DFT results

LuO3 (Cmcm), +2% biaxial strain in the (001) plane, other dimensions held by TM => DOS within ~0.2 eV of EF 1.079 states/eV per atom
Cu4MgMnS8Si2 (Pm, monoclinic) by r2SCAN meta-GGA (remark: doubtful) => CBM effective mass 1.65 m₀
NbNi2Ag (P4/mmm) by DFT (PBEsol) => elastic Debye temperature θD 320.1 K
F6LiMoTl (P312, trigonal) by WC => net magnetization 0.22 μ_B/atom
ordered Cd0.25Hg0.25Zn0.5Se (I-4, tetragonal) by DFT (PBEsol) => formation enthalpy -0.52 eV atom⁻¹
AlNi2Ti (P6_3/mmc, hexagonal) by SevenNet-0 (machine-learned potential) => mean atomic volume 13.4 Å3/atom
Sr2MgLi (P4mm) by HSE06 hybrid DFT (remark: without LO-TO splitting) => highest-frequency Γ mode without LO–TO splitting 252 1/cm
CoNi3 (R-3m, rhombohedral) by DFT (PBEsol) (remark: without LO-TO splitting) => highest-frequency Γ mode without LO–TO splitting 310 1/cm
In3NiPd (P3m1, trigonal) by r2SCAN+rVV10 => formation enthalpy -0.38 eV atom⁻¹
AlCo2Ni (P4/mmm, tetragonal), uniaxial strain ∥ [110]: -2% by DFT (PBEsol) => net magnetization 0.69 μ_B/atom
ordered TiNiGe0.5Si0.5 (R3m, rhombohedral), lattice parameters set to Ti2Pt2GeSi values by DFT (PBEsol) => calculated band gap 0.57 eV
Ga7P2As4Sb (R3m) by GFN1-xTB (tight binding) => mean atomic volume 24.2 Å3/atom
HgTe3Zn2 (P3m1, trigonal) by PET-OMAD-S (machine-learned potential) => formation enthalpy -0.30 eV atom⁻¹
ordered CuIn0.5Ga0.5SeS (Fmm2, orthorhombic) by SevenNet-0 (machine-learned potential) => lowest zone-centre optic mode frequency (negative when imaginary) 57.41 1/cm
BaCuRh2 (R-3m, rhombohedral) by DFT-LDA => DOS within ~0.2 eV of EF 1.068 states/eV per atom, average electron speed at the Fermi level 1.698 10⁵ m/s
GeO4Ti (I4_1/a, tetragonal) by r2SCAN meta-GGA => lowest zone-centre optic mode frequency (negative when imaginary) 137.8 1/cm, Tr(κL)/3 at 300 K 5.454 W/m-K, phonon thermal conductivity perpendicular to the c-axis at 300 K 6.450 W/m-K, lattice contribution to the c-axis thermal conductivity at 300 K 3.461 W/m-K, mean κ_lat of the monoisotopic crystal at T = 300 K 5.488 W/m-K
BiKLi2 (Pmmn, orthorhombic) by PBEsol+SOC => isotropic shear modulus μ (Hill approximation) 9.96 GPa, VRH Young's modulus 24.54 GPa, ν_VRH 0.232, vL (polycrystal) 2.735 km s⁻¹, shear sound speed (polycrystalline) 1.615 km s⁻¹, elastic Debye temperature θD 174.4 K
O8TiZn6 (Fm-3m, cubic), uniaxial strain ∥ [111]: +0.75% by HISS => calculated band gap 4.32 eV
AgLu2Pd (P4/mmm, tetragonal) by HSE06 hybrid DFT (remark: doubtful) => DOS within ~0.2 eV of EF 0.517 states/eV per atom, average electron speed at the Fermi level 7.245 10⁵ m/s
anatase (titania) by PET-MAD-S 1.6 (machine-learned potential) => Tr(κL)/3 at 300 K 8.748 W/m-K, phonon thermal conductivity perpendicular to the c-axis at 300 K 10.66 W/m-K, lattice contribution to the c-axis thermal conductivity at 300 K 4.926 W/m-K, mean κ_lat of the monoisotopic crystal at T = 300 K 8.772 W/m-K; vs experiment: TiO2 (I41/amd): thermal conductivity 13.9 W/(m K) (film, 345 nm, in the basal plane, 295 K, beam-offset time-domain thermoreflectance), thermal conductivity 4.3 W/(m K) (film, 345 nm, along c, 295 K, time-domain thermoreflectance); TiO2 (anatase, I41/amd): thermal conductivity 5.7 W/(m K) (300 nm polycrystalline sputtered film, through-thickness, electrical conductivity below 3 S/m, pulsed light heating thermoreflectance)
rhombohedral Sb (R-3m), -1% biaxial strain in the (11-20) plane by r2SCAN meta-GGA => mean atomic volume 31.1 Å3/atom; vs experiment: unstrained Sb (R-3m): volume 30.21 Å³/atom (299 K, diffraction)
CeFeGe3 (I4mm, tetragonal), uniaxial strain ∥ [001]: +2% by CHGNet 0.3.0 (machine-learned potential) (remark: without LO-TO splitting) => highest-frequency Γ mode without LO–TO splitting 234 1/cm
BaSiSr (F-43m, cubic) by PET-OMat-S (machine-learned potential) => lowest zone-centre optic mode frequency (negative when imaginary) 96.66 1/cm
Gd2Ni2Sn (Immm, orthorhombic) by DFT (PBEsol) => density ρ 9.361 g/cm3, mean nearest-neighbor separation 2.655 Å, unit-cell parameter a 4.243 Å, b 5.574 Å, lattice parameter c 8.258 Å, mean distance d_avg of the 15 nearest atoms from the Gd site 3.224 Å